(10-11) SrZn2P2 surface (P-3m1)
functional: band alignment in G0W0 (on r²SCAN's bands)
quasiparticle ionisation energy (IE) from G_0W_0: 4.28 eV
E_vac − E_CBM (G_0W_0): 2.63 eV
measured: SrZn2P2 (P-3m1): ionisation energy = 5 eV (powder, photoelectron yield spectroscopy)